- TlPbI3 (space group R-3): HISS theoretical band gap Eg 3.2 eV; vs expt.: TlPbI3 (Cmcm): band gap = 2.25 eV (single crystal)
- delafossite LaCuO2 (space group R-3m), +2% uniaxial strain along [11-20]: r²SCAN mean atomic volume 18 Å³/atom; vs expt.: unstrained LaCuO2 (R-3m): volume = 18.10 Å³/atom (diffraction)
- trigonal ordered Mg₀.₁₂₅Zn₀.₈₇₅S₀.₇₅Se₀.₂₅ (space group P3m1): PET-OMAD-S (machine-learned potential) mean atomic volume 20 Å³/atom
- rhombohedral ordered Sr₀.₅Ca₀.₅Se₀.₅Te₀.₅ (space group R3m): HSE theoretical minimum direct energy gap 3.297 eV